η2-AlCu [C2/m], biaxial ε_∥ = -1.2%, (100) plane | PBE | atomic volume: 13.9 Å^3/atom; vs measured: unstrained AlCu (C2/m): volume 14.03 Å³/atom (diffraction)
trigonal Nb2Si3C3Sn2 [P3m1] | rVV10 | crystal density: 5.704 g/cm^3 | avg. NN distance r_NN: 2.166 angstrom | a-axis length: 3.173 angstrom | c-axis length: 18.15 angstrom | d_avg (Nb site to first-shell neighbours): 2.733 angstrom
cubic PbZrO3 | PBE (remark: doubtful) | crystal density: 7.893 g/cm^3; vs measured: density 7.9826 g/cm³ (cubic perovskite, 520 K, X-ray density from lattice constant)
tetragonal RuCoPd2Si8 [P4mm] | PBE | atomic volume: 15.1 Å^3/atom